DFT results

Within SevenNet-0 (machine-learned potential), Ba4Cl5F3 in Pm is found to have a V/N of 27 Å3/atom.
Within PBE, rock-salt RbBr in Fm-3m is found to have a V/N of 43 Å3/atom. In experiments on it, the volume is 40.65 Å³/atom (diffraction).
Ba$_4$Zn$_2$AsPBi$_2$ in Cm was studied in PBE, where its V/N equals 34 Å3/atom.
Within PET-OMat-S (machine-learned potential), Ni$_2$GeSi in Pmm2 is found to have a V/N of 12 Å3/atom.
Within PBEsol, YAgTe$_2$ in P$\bar{4}$2$_1$m is found to have a V/N of 28 Å3/atom.
hafnium titanate in I4$_1$md was studied in MACE-MPA-0 (machine-learned potential), where its V/N equals 12 Å3/atom.
Within PET-OMat-S (machine-learned potential), alpha-cristobalite germania in P4$_1$2$_1$2 is found to have a V/N of 16 Å3/atom. Experiment gives GeO2 (P42/mnm) a volume of 9.26 Å³/atom (diffraction).
niobium monocarbide in P6$_3$/mmc was studied in MACE-MPA-0 (machine-learned potential), where its V/N equals 13 Å3/atom. In the lab, NbC (Fm-3m) shows a volume of 11.16 Å³/atom (diffraction).
Co3Ni3Sn4TeS3 in Cm was studied in LDA, where its V/N equals 16 Å3/atom.
In$_4$Ga$_4$P$_2$SbAs$_5$ in Fmm2 was studied in PBE, where its V/N equals 27 Å3/atom.
cuprite-type silver(I) oxide was studied in LDA, where its V/N equals 17 Å3/atom. When it is measured, the volume is 17.98 Å³/atom (diffraction).
Al3PAs2 in I-4m2 was studied in PBE, where its V/N equals 23 Å3/atom.
Within PBE, EuGe2-type calcium disilicide is found to have a V/N of 22 Å3/atom. In experiments on it, the volume is 22.25 Å³/atom (diffraction).
Bi4S3Se3 in C2/m was studied in SevenNet-0+D3(BJ) (machine-learned potential), where its V/N equals 27 Å3/atom.
Within PBE, scandium aluminate in R3c is found to have a V/N of 10 Å3/atom. When ScAlO3 (Pnma) is measured, the volume is 9.30 Å³/atom (diffraction).
Within LDA, WMoSi4 in Cmmm is found to have a V/N of 13 Å3/atom.
Within PBE, antifluorite Mg2Sn in Fm-3m is found to have a V/N of 26 Å3/atom. In experiments on Mg2Sn (Fm-3m), the volume is 25.80 Å³/atom (diffraction).
Within PBEsol, GeSi$_2$ in C2/m is found to have a V/N of 21 Å3/atom.
Within PBEsol, TiNiSi$_2$ in Pmn2$_1$ is found to have a V/N of 13 Å3/atom.
Within r2SCAN, MgHgZn$_2$S$_4$ in Pm is found to have a V/N of 22 Å3/atom.
MoSeTe in P$\bar{3}$m1 was studied in optB88-vdW, where its V/N equals 25 Å3/atom.
K2Se3 in Cmc21 was studied in PET-MAD-S 1.6 (machine-learned potential), where its V/N equals 31 Å3/atom. Measurements on K2Se3 (Cmc21) find a volume of 30.89 Å³/atom (diffraction).
SnPb$_3$Si$_4$C$_5$Ge$_3$ in Pm was studied in MACE-MPA-0 (machine-learned potential), where its V/N equals 18 Å3/atom.
In2GaAlO6 in Cm was studied in PBE, where its V/N equals 12 Å3/atom.
Within MACE-MPA-0 (machine-learned potential), AlGaN$_2$ in Pmc2$_1$ is found to have a V/N of 11 Å3/atom.
Within LDA, Li2Mg in I4/mmm is found to have a V/N of 19 Å3/atom.
In$_2$BAlSb$_4$ in P1 was studied in PBEsol, where its V/N equals 29 Å3/atom.
LaPd2Si2 in I4/mmm was studied in PET-MAD-S 1.6 (machine-learned potential), where its V/N equals 18 Å3/atom.
Within SevenNet-0+D3(BJ) (machine-learned potential), InGaO$_3$ in R$\bar{3}$ is found to have a V/N of 11 Å3/atom. In the lab, InGaO3 (P63/mmc) shows a volume of 11.42 Å³/atom (diffraction).
Cd4ZnTe5 in Imm2 was studied in MACE-MPA-0 (machine-learned potential), where its V/N equals 35 Å3/atom.
Within PBEsol, Zr8SiCN6 in C2/m is found to have a V/N of 13 Å3/atom.
NaIn in Fd-3m was studied in PBE, where its V/N equals 26 Å3/atom. As measured, NaIn (Fd-3m) has a volume of 24.63 Å³/atom (diffraction).